Calculated properties

ZrRh3Zn2 (P-3m1), V substituting for Zr, 1 in 6; r2SCAN; DOS near EF (about ±0.4 eV) 0.370 states/eV per atom
Ca3Pt2In3 (P-62m), (10-10) surface, 19.1 Å film; PET-OMat-S (machine-learned potential); specific surface energy 0.75 J m-2
tin cadmium selenide SnCdSe2 (P4/mmm), (110) surface plane, 8.7 Å film; MACE-MPA-0 (machine-learned potential); specific surface energy 0.20 J m-2
MgRhCoSi (F-43m); PBEsol; compression modulus 190 GPa
lanthanum platinum aluminum silicide LaPtAlSi2 (I4mm), (100) surface plane, 13.0 Å film; rev-vdW-DF2; work function φ 4.05 eV
Zr4AuC2As (P-6m2), substitutional molybdenum impurity at the zirconium site (Mo_{Zr}) (site 2 of 2), 1 in 16; HSE03; DOS near EF (about ±0.4 eV) 0.445 states/eV per atom
zinc aluminum oxide ZnAl4O7 (C2/c), neutral missing aluminum atom (V_{Al}) (site 2 of 2), 48-atom cell, from the pure elements; TM (remark: doubtful: it includes the strain energy of another functional's geometry); defect formation enthalpy ΔHf 12.22 eV
intermetallic YAuAgIn (F-43m), (110) surface plane, 7.3 Å film; PBEsol; work function φ 3.89 eV
intermetallic Pt2In3 (P-3m1), substitutional iron impurity at the indium site (Fe_{In}) (6-fold site), 5.56% Fe; PBEsol+DMFT; largest paramagnetic-state d-shell local moment at long times 3.456 Bohr magnetons; maximum instantaneous local moment of a d shell 3.541 Bohr magnetons
Sr2PtH4 (I4/mmm); r2SCAN; computed widest band gap in the vicinity of the Fermi level 1.285 eV; computed energy gap between occupied and unoccupied states 1.285 eV
KBe2BO3F2 (R32); r2SCAN; computed widest band gap in the vicinity of the Fermi level 6.986 eV; computed energy gap between occupied and unoccupied states 6.986 eV; vs measured: optical gap 9.7 eV (7 K, lowest)
magnesium lanthanum niobium oxide MgLa2NbO6 (R-3), (11-20) surface plane, 8.6 Å film; r2SCAN; DOS near EF (about ±0.2 eV) 0.321 states/eV per atom
Sc4AsP2Se (P4/mmm); LDA; volume per atom 18.4 Å³/atom
intermetallic Ta2Nb5 (R-3m), (0001) surface plane, 6.6 Å film; r2SCAN+SOC; work function φ 3.78 eV
Y3Sc2InN6 (P4mm), neutral Y vacancy (site 2 of 3), 48-atom cell; r2SCAN (remark: doubtful: the moment doesn't fit the electron count, so bands are partly filled on this k-mesh); total magnetic moment per cell 2.482 Bohr magnetons; maximum spin magnetic moment on a single atom 0.403 Bohr magnetons
Pb3Sn2SeTe4 (I4/mmm), (001) surface plane, 15.8 Å film; HSE06; valence band maximum below the vacuum level 4.13 eV
calcium vanadium manganese oxide Ca2VMnO7 (Cm), neutral missing oxygen atom (Va_{O}) (site 4 of 5), 33-atom cell, from the pure elements; r2SCAN; defect formation enthalpy ΔHf 2.27 eV
intermetallic V3Cu (Cmmm), (010) surface plane, 5.8 Å film; HSE06 (remark: doubtful: it includes the strain energy of another functional's geometry); specific surface energy 2.47 J m-2
cadmium tin telluride CdSn4Te5 (I4/mmm); PBEsol; compression modulus 48 GPa
molybdenum vanadium telluride MoVTe4 (Cm), two-dimensional structure, 1 layer; r2SCAN (remark: doubtful); DOS near EF (about ±0.2 eV) 0.413 states/eV per atom
trirutile-type NiTa2O6, substitutional scandium impurity at the tantalum site (Sc_{Ta}), 1 in 8; DD-RSH-CAM; computed widest band gap in the vicinity of the Fermi level 2.543 eV; computed energy gap between occupied and unoccupied states 1.979 eV; total magnetic moment per cell 6 Bohr magnetons; maximum spin magnetic moment on a single atom 1.845 Bohr magnetons
V3B2 (P4/mbm), Sb substituting for V (12-fold site), 1 in 18; r2SCAN+SOC; substitution energy E_sub 2.92 eV
OsOCl2 (Immm); rev-vdW-DF2 (remark: doubtful); DOS near EF (about ±0.4 eV) 0.264 states/eV per atom
stannite Cu2CdGeSe4 (I-42m), substitutional tantalum impurity at the copper site (Ta_{Cu}), 1 in 8; PBEsol; computed energy gap between occupied and unoccupied states 0.000 eV